1. Cl₅MoTl₃ (No. 63): r²SCAN+U+rVV10 total magnetic moment per atom 0.00 μB/atom
2. NiAl3 (Fm-3m): DFT (r2SCAN) formation energy per atom -0.08 eV/atom; vs measured: NiAl3 (Pnma): formation enthalpy = -150.6 kJ/mol
3. CuNb₂P₄Sc₂ (No. 187): DFT (r2SCAN) formation energy per atom -1.11 eV/atom
4. B₂LiNaO₄ (No. 2): DFT (r2SCAN) formation energy per atom -2.46 eV/atom
5. Fe₂K₂O₅ (No. 12): r²SCAN+U calculated energy gap 1.11 eV
6. Fe₇Sn (No. 229), transition: Curie: PBE linear response Curie-Weiss temperature from linear response 1630 K, spin-wave bandwidth (linear response) 774 meV
7. BrCaClF₂Sr (No. 99): hybrid DFT (HSE06) calculated minimum direct energy gap 6.69 eV
8. Cu₃O₁₃Si₂Te₂ (No. 2): r²SCAN+D4 formation energy per atom -1.50 eV/atom
9. KNa₂P (No. 225): DFT (r2SCAN) total magnetic moment per atom 0.00 μB/atom
10. Cu₂NdO₄ (No. 15): DFT (PBE) (remark: 4f moments left out) site magnetic moment (max.) 0.39 Bohr magnetons, net magnetization 0.00 T, Fermi-level spin polarization magnitude 0.0 %, energetic preference for ferromagnetism over the lowest-lying alternative ordering -1 meV per magnetic atom
11. AlHfRh₄Ta₂ (No. 123): DFT (PBE) volume 15.7 Å3/atom
12. K3Ba3CrAs4 (P63mc): DFT (r2SCAN) volume 34.0 Å3/atom
13. monoclinic sodium cobalt silicate: a test of r²SCAN+U's magnetic order (no splitting calculated) HSE06-calculated average altermagnetic (AM) splitting of opposite-spin bands 0.000 eV
14. HgIBr (mercury(II) bromide iodide) (No. 105): hybrid DFT (HSE06) calculated energy gap 2.08 eV; vs measured: HgIBr (alloy, Cmc21): band gap = 2.7 eV (approximate absorption edge from UV-vis diffuse reflectance)
15. tetragonal sodium thioantimonate: hybrid DFT (HSE06) formation energy per atom -0.86 eV/atom
16. NiRuTaTe₂ (No. 2): r²SCAN+rVV10 density 9.74 g/cm³, ΔE vs. competing phases 81 meV per atom, cohesive energy Ec 5.32 eV/atom, Fermi-level density of states 0.29 per eV per atom
17. AcO₆SbSi (No. 149): hybrid DFT (HSE06) calculated minimum direct energy gap 5.65 eV
18. RhSi (rhodium silicide) (No. 14): DFT (PBE) density 8.09 g/cm³, ΔE vs. competing phases 13 meV per atom, cohesive energy Ec 5.95 eV/atom, Fermi-level density of states 0.08 per eV per atom; vs measured: RhSi (cubic, P213): density = 8.513 g/cm³
19. SbF₃ (antimony trifluoride) (No. 148): r²SCAN+D4 formation energy per atom -2.46 eV/atom; vs measured: SbF3 (orthorhombic, Ama2): formation enthalpy = -2.372 eV/atom (298 K)
20. B₄LaNi₃Ru (No. 2): DFT (PBE) formation energy per atom -0.41 eV/atom
21. O₉Si₃U (No. 188): r²SCAN+rVV10 calculated energy gap 2.10 eV
22. Ba₄S₅Sn (No. 79): r²SCAN+rVV10 calculated energy gap 2.05 eV
23. AuF₂ (gold difluoride) (No. 12): hybrid DFT (HSE06) calculated energy gap 2.02 eV
24. Cl₆CoMo (No. 1): r²SCAN+U+rVV10 (remark: the magnetic order is undecided) total magnetic moment per atom 0.12 μB/atom
25. Ni₃Te₄ (No. 12): DFT (r2SCAN) volume 20.4 Å3/atom
26. Li4GdAs2 (R-3m): r²SCAN+rVV10 site magnetic moment (max.) 7.20 Bohr magnetons, net magnetization 0.75 T, Fermi-level spin polarization magnitude 13 %, energetic preference for ferromagnetism over the lowest-lying alternative ordering 32 meV per magnetic atom
27. BaCaMn₂O₆ (No. 159): r²SCAN+U formation energy per atom -2.48 eV/atom
28. Cu₃K₂Mn₃O₁₂ (No. 3): r²SCAN+U formation energy per atom -1.43 eV/atom
29. FeH₂MnO₄ (No. 43): DFT (r2SCAN) formation energy per atom -1.56 eV/atom
30. Mn₂O₆Te (No. 3): r²SCAN+U volume 11.8 Å3/atom
31. Li2Mn3V2Cl12 (C2/m): DFT (PBE) density 2.81 g/cm³, ΔE vs. competing phases 49 meV per atom, cohesive energy Ec 3.52 eV/atom
32. Co₂MnNiY₂ (No. 12): DFT (r2SCAN) volume 16.1 Å3/atom